DFT results

formula; space group; case; theory; remark; result; experiment
Sn₂OF₂; C2/m, monoclinic; -1.5% uniaxial strain along [001]; rev-vdW-DF2; doubtful; directionally averaged hole effective mass (harmonic mean) 1.010 m0; -
Cs6AuCuO2; P-6m2; -1% biaxial strain in the (0001) plane; PBEsol; -; "unit cell dimension a 7.655 Å; crystallographic density Dx 5.117 g cm⁻³; mean nearest-neighbor separation 2.969 Å; minimum distance from Cs to its nearest neighbors 2.754 Å; maximum distance from Cs to its first-shell neighbors 2.754 Å"; -
GeBiInS₄; I-4m2, tetragonal; -; PET-OMat-S (machine-learned potential); without LO-TO splitting; highest optical phonon frequency at Γ 240 1/cm; -
Eu₃BaI₈; I4/mmm, tetragonal; -; PBE+U; -; ΔHf -1.92 eV atom⁻¹; -
InAg₃; P-3m1, trigonal; -; r2SCAN; -; "unit cell dimension a 3.027 Å; c-axis lattice parameter 9.514 Å; crystallographic density Dx 9.643 g cm⁻³; mean nearest-neighbor separation 2.917 Å; minimum distance from In to its nearest neighbors 3.022 Å; maximum distance from In to its first-shell neighbors 3.027 Å"; -
InGa3O6; Cm; -3% uniaxial strain along [001]; HSE06@PBE; -; theoretical min. direct gap 2.833 eV; In0.5Ga1.5O3 (alloy, monoclinic beta-Ga2O3 type (dominant), C2/m): band gap = 4.55 eV (film)
rock-salt NaF; Fm-3m; at 3 GPa; LDA; -; mean atomic volume 11.0 Å³/atom; NaF (Fm-3m) at ambient pressure: volume = 12.49 Å³/atom (341 K, diffraction)
AlTi; P-6m2, hexagonal; -; EAM (force field); -; minimum optical phonon frequency ω_min at the Γ point (imaginary modes negative) 87.20 1/cm; -
ordered Si₀.₅Ge₀.₅O₂; Pmn2₁, orthorhombic; -; PBEsol; -; theoretical min. direct gap 2.894 eV; -
InAgLi₂; F-43m, cubic; -; WC; -; "density of electronic states g(E) within roughly 0.2 eV on either side of the Fermi level 0.319 states/eV per atom; average Fermi velocity 10.38 10⁵ m/s"; -
ordered Cd₀.₂₅Zn₀.₇₅S; P3m1, trigonal; +1.5% biaxial strain in the (10-10) plane; PBE; -; "E(ε) − E(0) 3.418 meV per atom; average in-plane stress (σxx + σyy)/2 (tensile > 0) 1.676 GPa"; -
2H-SnS₂; P-3m1, trigonal; +2% biaxial strain in the (0001) plane; PBE+D3(BJ); -; minimum optical phonon frequency ω_min at the Γ point (imaginary modes negative) 192.5 1/cm; -
Pb2SSe; P4/mmm; -; r2SCAN; -; mean atomic volume 28.1 Å³/atom; -
TiGe₂O₆; C222, orthorhombic; -; rigid-ion Morse (force field); -; mean atomic volume 17.8 Å³/atom; -
Ti₂ZrHfSi₄; Pmmm, orthorhombic; at 10 GPa; rSCAN; -; density of electronic states g(E) within roughly 0.2 eV on either side of the Fermi level 0.486 states/eV per atom; -
K2Ge2Se5; P21/m; +2.25% shear strain between [001] and [010]; PBE; -; shear stress component 0.050 GPa; -
WNb₃O₈; Cmmm, orthorhombic; -; PET-OMat-S (machine-learned potential); -; "Hill shear modulus 91.28 GPa; Young's modulus (Voigt–Reuss–Hill average) 240.2 GPa; Poisson's ratio (Hill) 0.316; longitudinal acoustic velocity (polycrystalline average) 7.169 km s⁻¹; transverse acoustic velocity vT in polycrystalline form 3.719 km s⁻¹; Debye temperature derived from elastic moduli 535.6 K"; -
Pb₂TiBeSr; P4/nmm, tetragonal; +1.5% biaxial strain in the (001) plane; PBE; -; mean atomic volume 25.2 Å³/atom; -
wurtzite AlP; P63mc; -; r²SCAN+D3(BJ)-ATM; -; theoretical min. direct gap 2.949 eV; AlP (zincblende, F-43m): smallest direct gap = 3.62 eV (300 K, excitonic gap, photoluminescence)
TiPBr; P-6m2; -0.75% biaxial strain in the (0001) plane; PBE0; doubtful: the step to a band edge, which was taken from another method's bands, may not hold here; theoretical band gap Eg 1.48 eV; -
AlGa₂InO₆; Cm, monoclinic; +2% uniaxial strain along [010]; SevenNet-l3i5 (machine-learned potential); -; "E(ε) − E(0) 3.221 meV per atom; uniaxial stress (tension positive) 4.454 GPa"; -
TaTiZrN₃; P-3m1, trigonal; P-3m1 order with 0% unlike pairs; PBEsol; -; "density of electronic states g(E) within roughly 0.4 eV on either side of the Fermi level 0.395 states/eV per atom; E − E(P3m1 ordering) 16.99 meV per atom"; -
MoReSe4; -; sheet, on the lattice of MoReS4; PBEsol; -; density of electronic states g(E) within roughly 0.2 eV on either side of the Fermi level 0.387 states/eV per atom; -
CdScInO4; R3m; -; PBE; -; mean atomic volume 14.1 Å³/atom; -
CdZn3O4; Cm; -; PBE; -; mean atomic volume 13.5 Å³/atom; -
Mo₃NbS₈; P-6m2, hexagonal; -3% biaxial strain in the (0001) plane; PBE+D3(BJ); -; "unit cell dimension a 3.089 Å; c-axis lattice parameter 24.22 Å; crystallographic density Dx 5.286 g cm⁻³; mean nearest-neighbor separation 2.395 Å; minimum distance from Nb to its nearest neighbors 2.424 Å; maximum distance from Nb to its first-shell neighbors 2.424 Å"; -
ordered Si₀.₅Ge₀.₅; Pmma, orthorhombic; -; PBEsol; without LO-TO splitting; highest optical phonon frequency at Γ 480 1/cm; Si0.5Ge0.5 (diamond-type random alloy, Fd-3m): highest zone-centre phonon = 490 cm⁻¹ (film, 300 K, Raman scattering)
ordered MgS₀.₅Se₀.₅; P-4m2, tetragonal; +1.6% uniaxial strain along [001]; PBEsol; -; "minimum optical phonon frequency ω_min at the Γ point (imaginary modes negative) 95.24 1/cm; ε∞ (isotropic average) 4.437; directionally averaged long-wavelength refractive index 2.107; Δn (ne − no) 0.005"; -
TaTe₂; -; freestanding sheet; LDA; -; density of electronic states g(E) within roughly 0.2 eV on either side of the Fermi level 0.684 states/eV per atom; -
tetragonal PbTiO3; P4mm; +1.5% biaxial strain in the (001) plane; PET-OMat-S (machine-learned potential); doubtful: it relaxed to a cell whose proportions differ from the given one's by over 8%; mean atomic volume 13.9 Å³/atom; unstrained PbTiO3 (P4mm): volume = 12.62 Å³/atom (298 K, diffraction)
HfNi₃Rb₂F₁₂; R-3m, rhombohedral; -; r2SCAN; -; net magnetic moment μ 0.11 μB/atom; -
AlInSc₂O₆; R3, rhombohedral; -; PBE; doubtful; directionally averaged hole effective mass (harmonic mean) 1.924 m0; -